Simulation summary

compound & space group & case & functional & remark & result & experimental value \\
\hline
In4SbN3 & Pm-3m, No. 221 & - & LAK & - & computed band gap 0.0 eV & - \\
SnPt3S8 & C2/m & - & HSE06+D3(BJ) & - & computed band gap 1.5 eV & - \\
titanium molybdenum carbide TiMoC & Pmn2_1, No. 31 & - & PBEsol & - & polycrystalline longitudinal elastic wave velocity vl 7.648 km/s; speed of sound (shear waves, polycrystal) 4.214 km/s; θD from elastic constants 606.8 K & - \\
NaPt2Se3 & R-3m & - & PBEsol & doubtful & static εr 16 & - \\
calcium aluminum carbide CaAl2C2 & P-3m1, No. 164 & - & LDA & - & K0 139 GPa & - \\
Ni6Ga4AlSi & I4/mmm & - & BLYP & - & DOS within ~0.4 eV of EF 0.388 states/eV per atom & - \\
CdHOBr & P6_3mc, No. 186 & - & r2SCAN & - & unit-cell parameter a 3.767 angstrom; c 10.70 angstrom; ρ 5.288 g/cm³; average distance from each atom to its closest neighbor 1.763 angstrom; minimum distance from Cd to its nearest neighbors 2.303 angstrom; maximum first-shell Cd–neighbour separation r_max 2.303 angstrom & - \\
magnesium cadmium selenide MgCd2Se3 & Cc, No. 9 & - & r2SCAN+D4 & - & computed minimum direct band gap 1.742 eV & - \\
cadmium aluminum oxide Cd2Al2O5 & Ima2, No. 46 & - & AM05 & - & effective mass of electrons 0.27 m_0 & - \\
CsRbV2As4 & F-43m & - & PET-MAD-S 1.6 (machine-learned potential) & - & K0 43 GPa & - \\
Ba2LaNbO6 & R-3 & - & r2SCAN & - & minimum optical phonon frequency ω_min at the Γ point (imaginary modes negative) 31.33 cm-1 & - \\
Ti4SeS & P-6m2, No. 187 & lattice fixed to that of Hf4SeS & PBEsol & doubtful & basal-plane resistivity due to electron-phonon scattering at 300 K 110.3 μΩ·cm; ρc (phonon-limited, 300 K) 528.7 μΩ·cm; electron-phonon coupling constant λ 0.345; electron mean free path at 300 K 2.048 nm & - \\
Sr4OSe3 & P4/mmm, No. 123 & - & r2SCAN+D3(BJ) & - & E_form -2.4 eV atom⁻¹ & - \\
thallium copper sulfide TlCu3S2 & P-3m1, No. 164 & - & PET-OMAD-S (machine-learned potential) & - & elastic constant C44 18.64 GPa; ν (Hill average) 0.288; polycrystalline longitudinal elastic wave velocity vl 2.359 km/s; speed of sound (shear waves, polycrystal) 1.288 km/s; θD from elastic constants 153.3 K & - \\
hafnium tin sulfide HfSn2S6 & R-3, No. 148 & P = 2 GPa & r2SCAN+D3(BJ) & - & cell volume per atom 22 A^3/atom & - \\
rubidium thorium gold telluride Rb2ThAu2Te4 & C2/m, No. 12 & - & r2SCAN & - & cell volume per atom 37 A^3/atom & - \\
2H-CuScO2 & - & under uniaxial strain of +2% in the [0001] direction & r2SCAN & - & mean ε_trans -0.674 % & - \\
Cd4ZnS4Te & I-4, No. 82 & - & PBEsol & - & cell volume per atom 25 A^3/atom & - \\
kesterite-type CuLi2PS4 & - & - & LDA & - & cell volume per atom 18 A^3/atom & - \\
monoclinic NbAlO4 & - & (001) in-plane biaxial strain of -2% & HSE06+BSE & - & ground-state direct-exciton binding energy 0.930 eV; energy of the lowest optically active exciton 4.499 eV; n(589 nm) with excitonic effects 2.074 & - \\
Zr2HfSSe5 & Cm, No. 8 & - & rev-vdW-DF2 & - & E_form -1.5 eV atom⁻¹ & - \\
silver thallium bismuth oxide Ag3Tl2BiO6 & C2/m, No. 12 & - & PBE0-1/3+SOC & without LO-TO splitting & highest optical phonon frequency at Γ 569 cm-1 & - \\
CH5NO2 & Pc, No. 7 & P = 4 GPa & HSE06+D3(BJ) & - & computed minimum direct band gap 6.062 eV & - \\
Sn2Ge3C & Cm & - & HSE06 & - & computed band gap 0.0 eV & - \\
K2S2O5 & P2_1/m, No. 11 & - & PBEsol & - & unit-cell parameter a 7.014 angstrom; b-axis lattice constant 6.135 angstrom; c 7.568 angstrom; ρ 2.315 g/cm³; average distance from each atom to its closest neighbor 1.770 angstrom; angle β between the conventional lattice vectors a and c 101.7 degrees & a = 6.921, b = 6.16, c = 7.537 Å (single crystal, 298 K, single-crystal X-ray diffraction, on the paper's own axes), density 2.3 g/cm³ (298 K) \\
In3Al2P2Sb3 & R3m & +1.5% uniaxial strain along [1-100] & HSEsol & - & computed band gap 0.0 eV & - \\
BiBa4Te2Br & I4/mmm, No. 139 & - & GAM & - & hole effective mass (harmonic mean over directions) 0.367 m_0; G_VRH 13.60 GPa; polycrystalline Young's modulus (Hill) 33.92 GPa; elastic constant C11 52.87 GPa; elastic constant C12 8.99 GPa & - \\
strontium calcium arsenide Sr7CaAs4 & R3m, No. 160 & lattice fixed to that of Sr7CaP4 & HISS & - & computed band gap 0.0 eV & - \\
SiGe7 & P-4m2, No. 115 & - & HSE06 & - & unit-cell parameter a 4.000 angstrom; c 11.27 angstrom; ρ 4.939 g/cm³; average distance from each atom to its closest neighbor 2.441 angstrom; minimum distance from Si to its nearest neighbors 2.420 angstrom; maximum first-shell Si–neighbour separation r_max 2.420 angstrom & - \\
Rh-Pd-Cu-Al compound RhPdCuAl & F-43m, No. 216 & (111) in-plane biaxial strain of +1% & PET-OMAD-S (machine-learned potential) & - & cell volume per atom 13 A^3/atom & - \\
Sc-Ti-Cu compound ScTiCu & P4/nmm, No. 129 & - & PBEsol & - & K0 99 GPa & - \\
Hf2ZrC3 & I4/mmm & - & r2SCAN & - & E_form -1.1 eV atom⁻¹ & - \\